| crystal | space group | case | functional | remark | result | experiment |
|---|---|---|---|---|---|---|
| Ba3 Br2 N4 Sr1 | P1 | - | r2SCAN+rVV10 | - | DOS near E_F (about ±0.2 eV) 0.459 states/eV per atom | - |
| Bi3 O2 Sb1 Te4 | Cm | on the lattice of Bi3SbO2Se4 | r²SCAN | - | theoretical minimum direct band gap 0.713 eV | - |
| lithium zinc phosphate (LiZnPO4) | I-4 | -0.5% uniaxial strain along [100] | optB88-vdW+U | - | volume per atom 11.6 Å^3/atom | unstrained LiZnPO4 (Cc): volume 12.02 Å³/atom (diffraction) |
| 8H-zinc sulfide | - | - | HSE06 | - | length of lattice vector a 3.836 angstrom; lattice parameter c 25.07 angstrom; theoretical density 4.052 g/cc; average distance from each atom to its closest neighbor 2.349 angstrom; d_min(S–first shell) 2.348 angstrom; d_max from S to its first coordination shell 2.353 angstrom | a = 3.82, c = 24.96 Å (8H); ZnS (wurtzite 2H, P63mc): density 4.09 g/cm³ (X-ray density) |
| ZrTaAg | P4/nmm | - | HSEsol | - | DOS near E_F (about ±0.4 eV) 0.694 states/eV per atom | - |
| Al3 As2 Ga1 P1 Sb1 | Pm | -1% biaxial strain in the (001) plane | GFN1-xTB (tight binding) | - | volume per atom 22.6 Å^3/atom | - |
| Cd3 S6 Se1 Zn4 | R3m | - | PBEsol | doubtful | low-frequency dielectric constant 9.8 | - |
| Br6 K2 Th1 | P-31m | +2% uniaxial strain along [11-20] | r2SCAN+D3(BJ) | - | lattice parameter c 6.375 angstrom; theoretical density 3.633 g/cc; average distance from each atom to its closest neighbor 2.946 angstrom; d_min(K–first shell) 3.269 angstrom; d_max from K to its first coordination shell 3.294 angstrom; mean transverse normal strain -0.614 % | - |
| Ge2 Hf1 Ni2 Pd1 | P4mm | +3% biaxial strain in the (001) plane, other dimensions held | HSE06 | - | DOS near E_F (about ±0.2 eV) 0.661 states/eV per atom | - |
| Hf2 O6 W1 | C2 | - | PBEsol | - | maximum zone-centre phonon frequency ω_max of the modelled cell 989.3 cm^-1 | - |
| As2 Au3 H3 La3 Sb1 | R3 | - | HSE06 | - | volume per atom 19.4 Å^3/atom | - |
| α-PbO2-type germanium dioxide | - | - | LDA | - | theoretical E_gap 2.03 eV | GeO2 (rutile, P42/mnm): band gap 4.68 eV (10 K, optical absorption) |